First-principles data

HSE12s run on Tl2MoO2S2 (space group C2/c, No. 15) finished: calculated minimum direct band gap = 3.020 eV, mh* (harmonic average over directions) = 0.938 m₀, modulus of rigidity (Hill average) = 3.45 GPa, VRH Young's modulus = 9.28 GPa, Poisson's ratio (Hill) = 0.346, polycrystalline P-wave velocity = 1.629 km/s
rVV10 run on SnB2O3Br2 (space group P31m) finished: average volume per atom = 16.9 Å3/atom
PBEsol run on TaSi5C6 (space group P3m1, No. 156) finished: mean density of states in a window of roughly ±0.4 eV centred on EF = 0.181 states/eV per atom
r2SCAN run on BaSrS2O8 (space group R-3, No. 148) finished: mh* (harmonic average over directions) = 2.406 m₀
PET-OMAD-S (machine-learned potential) run on Ti4AlGe (space group I422) finished: average volume per atom = 16.1 Å3/atom
r2SCAN0 run on K4GaI5 (space group I4, No. 79) finished: calculated Eg = 4.61 eV
PBEsol run on vacancy-ordered double perovskite Rb2SnCl6 finished: incompressibility = 13 GPa
PET-MAD-S 1.6 (machine-learned potential) run on Sr4Te3 (space group R-3m, No. 166), -2% uniaxial strain along [11-20] finished: average volume per atom = 41.5 Å3/atom
CHGNet 0.3.0+D3(BJ) (machine-learned potential) run on rhombohedral WS2, +3.6% uniaxial strain along [11-20] finished: average volume per atom = 17.8 Å3/atom; vs measured: unstrained WS2 (R3m): volume 17.74 Å³/atom (diffraction)
HSE06 run on ordered CdS0.75Te0.25 (space group Cm, No. 8) finished: lowest optical-branch frequency at the BZ center (negative for an imaginary mode) = 34.57 1/cm
OFR2 run on β-Ti3Au (space group Pm-3n, No. 223) finished: mean density of states in a window of roughly ±0.2 eV centred on EF = 0.952 states/eV per atom
PBEsol run on ZrGeO4 (space group I41/a), +3% biaxial strain in the (001) plane finished: elastic strain energy = 25.47 meV per atom, mean in-plane normal stress in the tension-positive convention = 12.54 GPa
PBEsol run on MgSc2Ga (space group P4/mmm) finished: elastic modulus C13 = 63.53 GPa, elastic modulus C33 = 74.21 GPa, elastic modulus C44 = 71.36 GPa, directionally averaged bare plasma frequency = 3.565 eV, ħω_p,ab = 3.462 eV, orientationally averaged ρλ figure of merit = 14.07 10⁻¹⁶ Ω m²
PBEsol run on K2ZrBr5I (space group I4mm, No. 107) (remark: doubtful) finished: mh* (harmonic average over directions) = 0.933 m₀
HSE06 run on In3GaAs3Sb (space group Pm, No. 6), +1.5% uniaxial strain along [001] finished: elastic strain energy = 1.632 meV per atom, uniaxial tensile stress (negative in compression) = 1.222 GPa
SCAN+rVV10 run on NiAuSn (space group I4/mmm, No. 139), +0.75% uniaxial strain along [100] finished: mean density of states in a window of roughly ±0.2 eV centred on EF = 0.664 states/eV per atom
r2SCAN+SOC run on La2SH4 (space group R-3m, No. 166) finished: mh* (harmonic average over directions) = 0.366 m₀
PBEsol run on CdAl4As4Se (space group R3m, No. 160) finished: static relative permittivity = 11.6
MACE-MPA-0+D3(BJ) (machine-learned potential) run on In2LuAlSe5S (space group P1, No. 1) finished: enthalpy of formation = -0.93 eV/atom
SevenNet-l3i5 (machine-learned potential) run on SrCa2N2 (space group P-3m1, No. 164) finished: elastic modulus C44 = 40.43 GPa, Poisson's ratio (Hill) = 0.316, polycrystalline P-wave velocity = 5.383 km/s, vt (polycrystal) = 2.793 km/s, Debye temperature from elastic constants = 349.7 K
rVV10 run on LaBr2 (space group R3m, No. 160), -1.2% biaxial strain in the (0001) plane (remark: doubtful: the average over energy may be far from the value at the Fermi level itself, and can even change the other way) finished: mean density of states in a window of roughly ±0.2 eV centred on EF = 1.492 states/eV per atom
r2SCAN run on Mg2Sc6O (space group Fm-3m, No. 225) finished: a = 9.097 Å, crystallographic density Dx = 2.950 g/cm^3, average nearest-neighbor distance = 2.448 Å
PBEsol+D3(BJ) run on In2GaAlO6 (space group P-6m2, No. 187) finished: average volume per atom = 11.3 Å3/atom
r2SCAN run on Li3TbBi2 (space group P-3m1, No. 164) finished: average volume per atom = 22.9 Å3/atom; vs measured: volume 22.48 Å³/atom (200 K, diffraction)